Simulation summary

compound & symmetry & experiment & functional & atomic volume [Å^3/atom] \\
\hline
SrSiO3 & R-3m & SrSiO3 (C2/c): volume 14.92 Å³/atom (293 K, diffraction) & SevenNet-l3i5+D3(BJ) (machine-learned potential) & 10.6 \\
Hf2ZrVN4 & R3m & - & r2SCAN & 11.0 \\
LaCoNiGa5 & Imm2 & - & r2SCAN & 16.8 \\
Zn5SSe4 & I-4 & - & r2SCAN & 21.9 \\